Benchmark for C6H22N2O6P2 (P21/c)

Volume: experiment: 8.55 Å³/atom (183 K, diffraction) | calculated: r²SCAN+D3(BJ) 8.06 Å³/atom; r²SCAN+rVV10 8 Å³/atom; rVV10 8.245 Å³/atom